First-principles data

Calculations on La4Sc3AlO12 in P-1 with DFT-HSE06 yield a theoretical energy band gap of 5.90 eV.
Calculations on MnCo$_2$Pt in P$\bar{6}$m2, No. 187 with DFT-r2SCAN yield a theoretical energy band gap of 0.00 eV.
Calculations on HgZnAs$_4$ in P4$_1$, No. 76 with DFT-HSE06 yield a theoretical energy band gap of 1.10 eV.
With DFT-r2SCAN, we obtain for TiNb$_5$GeSb in Pmm2, No. 25 a theoretical energy band gap of 0.00 eV.
Calculations on K$_2$BaBeI$_4$Br$_2$ in Cmc2$_1$, No. 36 with DFT-HSE06 yield a theoretical energy band gap of 5.13 eV.
Calculations on ErInO3 in Ibca with DFT-HSE06 (remark: 4f levels left out) yield a theoretical energy band gap of 3.62 eV.
Calculations on Ga3AlAs4 in I-42m with r2SCAN+rVV10 yield a theoretical energy band gap of 1.39 eV. When Ga0.75Al0.25As (alloy, F-43m) is measured, the band gap is 1.81 eV (film, 300 K, direct, reflectivity).
Calculations on Ba$_5$Nd$_3$F$_{19}$ in R3m, No. 160 with DFT-HSE06 (remark: 4f levels left out) yield a theoretical energy band gap of 8.93 eV.
With DFT-HSE06, we obtain for GeSi2N4 in Fd-3m a theoretical energy band gap of 4.66 eV.
With DFT-HSE06, we obtain for ThPb5K3F17 in P1 a theoretical energy band gap of 5.36 eV.
Calculations on Cd2Sn2As3P in C2 with DFT-HSE06 yield a theoretical energy band gap of 0.51 eV.
Calculations on LiMoO$_3$ in R3c, No. 161 with r2SCAN+rVV10 yield a theoretical energy band gap of 0.00 eV.
Calculations on brannerite-type ZnV$_2$O$_6$ with r2SCANh yield a theoretical energy band gap of 3.61 eV. As measured, it has a band gap of 2.09 eV (powder, diffuse reflectance).
Calculations on LiAlW$_2$Si$_3$N$_8$ in P2$_1$/m, No. 11 with DFT-HSE06 yield a theoretical energy band gap of 2.66 eV.
Calculations on BaB$_3$N$_3$F$_2$ in P$\bar{1}$, No. 2 with DFT-HSE06 yield a theoretical energy band gap of 5.72 eV.
Calculations on YbMn$_4$Be$_{10}$As$_{10}$ in C2/m, No. 12 with DFT-HSE06 yield a theoretical energy band gap of 0.70 eV.